{"formula": "ThIr2Ge2", "sg": "Cmme, no. 67", "case": "As_{Ge} defect (5-fold site), sublattice concentration 1/12", "xc": "MACE-MPA-0 (machine-learned potential)", "substitution energy E_sub [eV]": 0.06}
{"formula": "CuInS2", "sg": "Pna21", "case": "(010) surface, 3.9 Å film", "xc": "r2SCAN+D3(BJ)", "theoretical band gap [eV]": 1.44, "experiment": "bulk CuInS2 (chalcopyrite): band gap 1.5 eV (direct, rounded value)"}
{"formula": "CdZnS2", "sg": "Pna21", "case": "(110) surface, 10.3 Å film", "xc": "DFT-PBEsol", "valence band maximum below the vacuum level [eV]": 5.91}
{"formula": "Y2SiSe", "sg": "R-3m, no. 166", "xc": "r2SCAN+D3(BJ)", "cell volume per atom [Å³/atom]": 24.5}
{"formula": "ordered HgSn0.5Ge0.5As2", "sg": "I-4, no. 82", "case": "Zn_{Hg} defect (site 1 of 2), sublattice concentration 1/8", "xc": "DFT-HSE06", "remark": "doubtful: the k-points may have missed a band edge, or a crossing of bands", "theoretical HOMO-LUMO energy gap ΔEHL [eV]": 0.034}
{"formula": "YRu2GeC", "sg": "Cmcm, no. 63", "case": "neutral Ru_{Ge} defect, supercell size: 30 atoms", "xc": "r2SCAN+D3(BJ)+SOC", "density of states N(E) averaged over approximately EF ± 0.4 eV [states/eV per atom]": 0.474}
{"formula": "ordered TiPtS1.5Se2.5", "sg": "Pm, no. 6", "xc": "HSE06+D3(BJ)", "density of states N(E) averaged over approximately EF ± 0.4 eV [states/eV per atom]": 0.115}
{"formula": "cubic Laves phase NbCo2", "case": "Sn_{Co} defect, sublattice concentration 1/16", "xc": "DFT-PBEsol", "density of states N(E) averaged over approximately EF ± 0.4 eV [states/eV per atom]": 1.446}
{"formula": "Rb2TeBr4I2", "sg": "I4/m", "xc": "DFT-PBEsol", "lowest zone-center optical phonon frequency (negative if imaginary) [cm^-1]": 22.19}
{"formula": "Co2Pd3Si10", "sg": "Immm, no. 71", "xc": "revTPSS", "density of states N(E) averaged over approximately EF ± 0.4 eV [states/eV per atom]": 0.212}
{"formula": "La4AgAuSi4", "sg": "Cm", "xc": "DFT-HSE06", "theoretical band gap [eV]": 0.00}
{"formula": "YScCTe", "sg": "P6_3mc, no. 186", "case": "neutral V_{Te} defect, supercell size: 32 atoms", "xc": "DFT-r2SCAN", "density of states N(E) averaged over approximately EF ± 0.4 eV [states/eV per atom]": 0.328}
{"formula": "Ni2BiSbP2", "sg": "P2_1, no. 4", "xc": "DFT-r2SCAN", "cell volume per atom [Å³/atom]": 17.3}
{"formula": "La4Pd2Sn5", "sg": "C2/m, no. 12", "xc": "DFT-PBEsol", "cell volume per atom [Å³/atom]": 26.5}
{"formula": "Sc4PdGa3", "sg": "P4/mmm, no. 123", "case": "(110) surface, 9.4 Å thin film", "xc": "HSE12", "theoretical band gap [eV]": 0.00}
{"formula": "B1 InSb", "xc": "DFT-PBEsol", "cell volume per atom [Å³/atom]": 27.5, "experiment": "InSb (F-43m): volume 33.98 Å³/atom (diffraction)"}
{"formula": "MgY8S4", "sg": "C2/m, no. 12", "case": "neutral Mg_{Y} defect (site 1 of 2), relative to the pure elements, supercell of 26 atoms", "xc": "DFT-PBEsol", "remark": "doubtful: it relaxed to a cell whose proportions differ from the given one's by over 8%", "E_form [eV]": 1.40}
{"formula": "GdPd2In", "sg": "Fm-3m", "case": "(110) surface, 7.1 Å film", "xc": "HISS", "magnetic moment per atom [μ_B/atom]": 1.84}
{"formula": "NbMoS3Se", "sg": "Cm, no. 8", "xc": "HSE06+D3(BJ)", "remark": "doubtful: it includes the strain energy of another functional's geometry", "heat of formation [eV per atom]": -1.04}
{"formula": "SrTa2O6", "sg": "P-31m", "case": "(11-20) surface, 10.6 Å film", "xc": "DFT-HSE06", "electron affinity [eV]": 2.78}
{"formula": "V2Rh3", "sg": "Immm, no. 71", "case": "(110) surface, 6.5 Å thin film", "xc": "r2SCAN+SOC", "electron work function [eV]": 4.83}
{"formula": "SrPbSe2", "sg": "R-3m", "xc": "mBJ", "theoretical largest spacing between adjacent energy levels near the Fermi level [eV]": 2.263, "theoretical HOMO-LUMO energy gap ΔEHL [eV]": 2.263}
{"formula": "Ag6Al", "sg": "R-3, no. 148", "case": "(11-20) surface, 7.6 Å thin film", "xc": "MS0", "density of states N(E) averaged over approximately EF ± 0.2 eV [states/eV per atom]": 0.360}
{"formula": "ScPdNi4", "sg": "F-43m", "case": "neutral Pd-on-Ni antisite, 24-atom cell", "xc": "DFT-r2SCAN", "density of states N(E) averaged over approximately EF ± 0.4 eV [states/eV per atom]": 1.109}
{"formula": "ThCuPO", "sg": "P4/nmm, no. 129", "case": "(100) surface, 3.9 Å thin film", "xc": "HSEsol", "theoretical direct band gap [eV]": 0.501}
{"formula": "SrPdF6", "sg": "R-3", "case": "neutral Sr interstitial, 32-atom cell, from the pure elements", "xc": "DFT-PBEsol", "E_form [eV]": -6.38}
{"formula": "Li2SeI6", "sg": "R-3, no. 148", "case": "2D form, layer number N = 1", "xc": "DFT (LDA)", "remark": "doubtful: it includes the strain energy of another functional's geometry", "heat of formation [eV per atom]": -0.85}
{"formula": "SrCa2ZnO4", "sg": "Cmcm, no. 63", "xc": "MACE-MPA-0 (machine-learned potential)", "compression modulus [GPa]": 95}
{"formula": "BaGe3Se4", "sg": "Pm, no. 6", "case": "neutral V_{Se} defect (site 4 of 4), relative to the pure elements, supercell of 32 atoms", "xc": "DFT-r2SCAN", "E_form [eV]": 2.50}
{"formula": "Y4PdZn2Al", "sg": "R-3m", "case": "(10-10) surface, 5.7 Å film", "xc": "DFT-r2SCAN", "surface energy γ [J m⁻²]": 1.25}
{"formula": "GaAl2P3", "sg": "P31m", "case": "Sn substituting for Ga, 1 in 6", "xc": "optB88-vdW", "remark": "doubtful: it includes the strain energy of another functional's geometry", "substitution energy E_sub [eV]": 1.85}
{"formula": "Ta2W2Ru", "sg": "I4/mmm, no. 139", "case": "Mn_{Ru} defect, sublattice concentration 1/5", "xc": "DFT-r2SCAN", "remark": "doubtful: a missing or small moment may come from starting with too little spin, or none", "density of states N(E) averaged over approximately EF ± 0.4 eV [states/eV per atom]": 0.567}